First-principles data

Task: estimate the BEEF-vdW result for a neutral bismuth vacancy defect in tetragonal FeBiO$_{4}$ (space group I4$_{1}$md) (36-atom cell, chemical potentials of the pure elements) (remark: doubtful: it includes the strain energy of another functional's geometry).
Answer: formation energy 2.80 eV

Task: estimate the r2SCAN result for silicon incorporated on the bismuth sublattice in monoclinic Ba$_{2}$LuBiO$_{6}$ (space group C2/m) (on 1 of 4 sublattice sites).
Answer: lattice constant a 10.32 Å, lattice constant b 5.955 Å, lattice constant c 5.978 Å, mean distance from the doped site to its 6 nearest neighbours 1.856 Å and change in volume per atom -3.389 %

Experiment gives Cd0.25Zn0.75S (alloy, P63mc) a band gap of 3.2 eV (film, optical absorption).
Q: What does r2SCAN give for the (010) surface plane of monoclinic ordered Cd$_{0.25}$Zn$_{0.75}$S (space group Cm) (9.6 Å slab)?
A: The calculated smallest direct gap is 2.766 eV.

Task: estimate the HSE06+D3(BJ) result for monoclinic BiIn$_{3}$Se$_{6}$ (space group P2$_{1}$/m).
Answer: calculated widest gap near the Fermi level 1.658 eV and calculated gap between filled and empty levels 1.658 eV

Q: What does MACE-MPA-0 (machine-learned potential) give for Sr2In2Al (space group C2/m)?
A: The formation energy is -0.38 eV per atom.

Task: estimate the vdW-DF3-opt2 result for RuRh2Pd (space group R-3m) (remark: doubtful: it includes the strain energy of another functional's geometry).
Answer: formation energy 0.02 eV per atom

Q: What does r2SCAN give for iodine incorporated on the tellurium sublattice in a sheet of GeTiTe$_{3}$ (on 1 of 24 sublattice sites) (remark: doubtful: the cells may be in different spin or electronic states, so their differences needn't come from the stated change)?
A: The density of states within about 0.4 eV of the Fermi level is 0.689 states/eV per atom.

Q: What does HSE06 give for a neutral oxygen vacancy defect (next to 3 Si) in orthorhombic ZrSi$_{3}$O$_{8}$ (space group Cmmm) (24-atom simulation cell) (remark: doubtful)?
A: The calculated widest gap near the Fermi level is 2.247 eV.

Q: What does WC give for the (100) surface plane of tetragonal Pd$_{2}$AuIn$_{2}$ (space group P4/mbm) (3.7 Å slab)?
A: The work function is 4.36 eV.

Task: estimate the MACE-MPA-0 (machine-learned potential) result for a neutral sulfur vacancy defect (site 3 of 4) in tetragonal Cd$_{6}$ZnS$_{7}$ (space group I$\bar{4}$m2) (28-atom cell, chemical potentials of the pure elements).
Answer: formation energy 2.47 eV

Task: estimate the MACE-MPA-0 (machine-learned potential) result for a neutral zirconium vacancy defect in trigonal Hf$_{3}$Zr$_{3}$NiSb$_{2}$ (space group P31m) (27-atom cell, chemical potentials of the pure elements).
Answer: formation energy 2.38 eV

Q: What does PBEsol give for the (010) surface plane of monoclinic ordered Mg$_{0.5}$Zn$_{0.5}$Se$_{0.75}$Te$_{0.25}$ (space group Cm) (4.2 Å slab)?
A: The ionization energy is 5.93 eV.

Task: estimate the PET-MAD-S 1.6 (machine-learned potential) result for the (101) surface plane of tetragonal BaIr$_{2}$Sn$_{2}$ (space group I4/mmm) (8.3 Å slab).
Answer: surface energy 0.99 J/m²

Q: What does rVV10 give for monoclinic InTaOBr$_{4}$ (space group C2)?
A: The volume is 27.2 Å³ per atom.

Task: estimate the r2SCAN result for a neutral nickel vacancy defect (site 5 of 5) in monoclinic Fe$_{3}$PtNi$_{8}$ (space group P2/m) (24-atom simulation cell).
Answer: mean outward shift of the defect site's first shell of neighbours -0.019 Å and largest shift of a host atom 0.072 Å

Q: What does HSE06 give for the (001) surface plane of orthorhombic ThCrS$_{3}$ (space group Pnma) (8.8 Å slab) (remark: not the ground state)?
A: The magnetic moment is 0.80 μB per atom.

Task: estimate the MEAM (force field) result for the (11$\bar{2}$0) surface plane of trigonal FeCoNi$_{2}$ (space group P$\bar{3}$m1) (7.4 Å slab).
Answer: surface energy 2.07 J/m²

Task: estimate the optB88-vdW result for a neutral platinum vacancy defect (12-fold site) in monoclinic CoPt$_{4}$Ni$_{3}$Si$_{4}$ (space group Pm) (24-atom simulation cell).
Answer: density of states within about 0.4 eV of the Fermi level 0.326 states/eV per atom

Task: estimate the PET-OMAD-S (machine-learned potential) result for orthorhombic Ti$_{2}$PtAl$_{3}$ (space group Cmmm).
Answer: bulk modulus 134 GPa

Task: estimate the LDA result for monoclinic ordered Sc$_{0.25}$Ga$_{0.25}$Al$_{0.25}$In$_{0.25}$N (space group Pm) (remark: doubtful: it includes the strain energy of another functional's geometry).
Answer: energy of mixing from ScGaAl2N4 and ScGaIn2N4 in the Pm structure 40.90 meV/atom

Q: What does rMS-RPBEl give for carbon incorporated on the nitrogen sublattice (next to 3 Mo and 3 W) in hexagonal TaW$_{2}$MoN$_{4}$ (space group P$\bar{6}$m2) (on 1 of 16 sublattice sites) (remark: doubtful: it includes the strain energy of another functional's geometry)?
A: The substitution energy is -0.24 eV.

Task: estimate the r2SCAN+D3(BJ) result for Ta substituting for Hf in HfTe2 (space group P63mc) (1 in 8).
Answer: lattice constant a 3.921 Å, lattice constant c 13.80 Å, mean distance from the doped site to its 6 nearest neighbours 2.826 Å and change in volume per atom -2.076 %

Q: What does vdW-DF-cx give for chlorine incorporated on the sulfur sublattice (next to 2 Ag and 2 As) in monoclinic Ag$_{2}$AsS$_{3}$ (space group Cm) (on 1 of 15 sublattice sites) (remark: doubtful: it includes the strain energy of another functional's geometry)?
A: The substitution energy is -0.68 eV.

Task: estimate the PBEsol result for a neutral cobalt vacancy defect (site 1 of 3) in orthorhombic Ti$_{6}$TaCo$_{5}$ (space group Immm) (24-atom cell, chemical potentials of the pure elements).
Answer: formation energy 1.93 eV